## TiTl2S2 (No. 164)
r2SCAN+rVV10, from the optical spectrum results
Drude plasma energy ħω_p: 5.07 eV

## CdSb8As (No. 166)
r2SCAN+rVV10, from the optical spectrum results
Drude plasma energy ħω_p: 7.16 eV

## ZnPd2Lu (No. 225)
r2SCAN, from the optical spectrum results
Drude plasma energy ħω_p: 7.14 eV

## rock-salt InTe
r2SCAN+rVV10, from the optical spectrum results
Drude plasma energy ħω_p: 6.80 eV

## NaPtB (Pbam), wavelength: 633, thickness: 10
PBEsol, from the optical spectrum results
Drude plasma energy ħω_p: 4.27 eV

## Ta4ReP5 (I4/m)
r2SCAN, from the optical spectrum results
Drude plasma energy ħω_p: 3.60 eV

## YB6 (No. 221)
r2SCAN, from the optical spectrum results
Drude plasma energy ħω_p: 5.88 eV
experiment: plasma energy = 5.2 eV (single crystal, optical spectroscopy)

## CdPt5As (No. 123)
r2SCAN+rVV10, from the optical spectrum results
Drude plasma energy ħω_p: 4.48 eV

## Ca2PtAg (Fm-3m)
r2SCAN, from the optical spectrum results
Drude plasma energy ħω_p: 5.35 eV

## Mg5Ga3Sn (Amm2)
r2SCAN, from the optical spectrum results
Drude plasma energy ħω_p: 4.99 eV

## NiBaNa3Ge (No. 129)
r2SCAN, from the optical spectrum results
Drude plasma energy ħω_p: 3.38 eV

## β-Nb2C
r2SCAN, from the optical spectrum results
Drude plasma energy ħω_p: 3.20 eV

## SrPo6Te2 (No. 129)
r2SCAN, from the optical spectrum results
Drude plasma energy ħω_p: 7.41 eV

## GaCuMg (No. 62)
r2SCAN+rVV10, from the optical spectrum results
Drude plasma energy ħω_p: 5.85 eV

## Cd2Ca (No. 194)
r2SCAN, from the optical spectrum results
Drude plasma energy ħω_p: 4.31 eV

## TlY2Ge2 (No. 127)
r2SCAN, from the optical spectrum results
Drude plasma energy ħω_p: 3.90 eV